First-principles data

## BiFe(BO3)2 (R-3, rhombohedral)
r2SCAN+U results
calculated E_g (direct): 2.30 eV
bandgap calculated with spin–orbit coupling (SOC): 2.20 eV

## C20H22Br2I2N8O4S2 (P-1)
HSE06 hybrid DFT results
calculated E_g (direct): 3.19 eV
bandgap calculated with spin–orbit coupling (SOC): 2.95 eV
calculated spin-orbit-corrected direct band-gap energy: 2.97 eV

## Ca2MnHfO6 (P21/c)
HSE06 hybrid DFT results
calculated E_g (direct): 3.71 eV
bandgap calculated with spin–orbit coupling (SOC): 3.68 eV

## AgSbSiO5 (Pnna)
HSE06 hybrid DFT results
calculated E_g (direct): 3.61 eV
bandgap calculated with spin–orbit coupling (SOC): 3.55 eV
calculated spin-orbit-corrected direct band-gap energy: 3.56 eV

## C12H14N4O6Zn (P-1, triclinic)
HSE06 hybrid DFT results
calculated E_g (direct): 4.07 eV
bandgap calculated with spin–orbit coupling (SOC): 3.98 eV

## Cu2NiF9 (C2, monoclinic)
HSE06 hybrid DFT results
calculated E_g (direct): 3.25 eV

## CuZn2WO6 (P1, triclinic)
HSE06 hybrid DFT results
calculated E_g (direct): 3.57 eV
bandgap calculated with spin–orbit coupling (SOC): 3.44 eV

## Ca3Al2O6 (I4/mmm, tetragonal)
HSE06 hybrid DFT results
calculated E_g (direct): 4.39 eV
bandgap calculated with spin–orbit coupling (SOC): 4.21 eV

## ordered Cs0.5Rb0.5CuF4 (I-4, tetragonal)
HSE06 hybrid DFT results
calculated E_g (direct): 3.93 eV
bandgap calculated with spin–orbit coupling (SOC): 3.90 eV

## LaNpO2I2 (P4mm, tetragonal)
HSE06 hybrid DFT results
calculated E_g (direct): 3.15 eV

## Rb3InBi2 (Ibam, orthorhombic)
HSE06 hybrid DFT results
calculated E_g (direct): 0.66 eV
bandgap calculated with spin–orbit coupling (SOC): 0.12 eV
calculated spin-orbit-corrected direct band-gap energy: 0.12 eV

## LaCrPoO6 (P-31c, trigonal)
HSE06 hybrid DFT results
calculated E_g (direct): 2.12 eV
bandgap calculated with spin–orbit coupling (SOC): 2.08 eV

## TlHgInCl2 (P21/m)
HSE06 hybrid DFT results
calculated E_g (direct): 1.78 eV
bandgap calculated with spin–orbit coupling (SOC): 1.34 eV
calculated spin-orbit-corrected direct band-gap energy: 1.71 eV

## CsSnIBr2 (P4/mmm, tetragonal)
HSE06 hybrid DFT results
calculated E_g (direct): 0.47 eV
bandgap calculated with spin–orbit coupling (SOC): 0.21 eV
calculated spin-orbit-corrected direct band-gap energy: 0.21 eV
lab value: CsSnIBr2 (alloy, Pm-3m): band gap 1.65 eV (optical absorption onset); CsSnIBr2 (phase not stated): optical gap 1.65 eV (Tauc plot)

## Al2S3 (R-3c, rhombohedral)
HSE06 hybrid DFT results
calculated E_g (direct): 3.69 eV
bandgap calculated with spin–orbit coupling (SOC): 3.37 eV
lab value: Al2S3 (P61): band gap 4.1 eV; Al2S3 (α, P61): band gap 4.1 eV (300 K)

## Tl3Zn2VF9 (P-3m1, trigonal)
HSE06 hybrid DFT results
calculated E_g (direct): 2.56 eV
bandgap calculated with spin–orbit coupling (SOC): 2.40 eV